Computed values

magnesium indium selenide (MgIn₂Se₄) [P-42m] was studied in DFT (PBEsol), where its mean atomic volume equals 27.8 Å³ per atom.
Within DFT (PBEsol), HgZn₃S₄ [R3m] is found to have a unit-cell edge length a of 3.865 Å, a unit cell dimension c of 38.35 Å, a crystal density of 5.272 g cm⁻³ and an avg. NN distance rNN of 2.341 Å.
Within v2-sregTM, Zn₃HgS₃Se [Amm2] is found to have a directionally averaged hole effective mass (harmonic mean) of 0.309 m0.
Ni5CuIn4 [P4/mmm] was studied in MACE-MPA-0 (machine-learned potential), where its bulk modulus equals 125 GPa.
SrBiO3 [P21/c] (+3% biaxial strain in the (010) plane, other dimensions held) was studied in DFT (PBEsol), where its computed energy gap equals 0.36 eV.
Within MACE-MPA-0 (machine-learned potential), Cr3Si [Pm-3n] is found to have a mean atomic volume of 11.4 Å³ per atom. As measured, it has a volume of 11.81 Å³/atom (diffraction).
Mn₂Pd₃Ag₄Au₂ [C2/m] (spin-restricted) was studied in SCAN+rVV10 (remark: doubtful: it includes the strain energy of another functional's geometry), where its energy difference ΔE with respect to the ferromagnetically initialised state equals 3190 meV per Mn atom.
Co₂Pt₄AuNi [P4mm] was studied in DFT (PBEsol), where its density of states within about 0.2 eV of the Fermi energy equals 1.138 states/eV per atom, its spin polarization near the Fermi level equals -55.61 % and its maximum local spin moment equals 1.942 μB.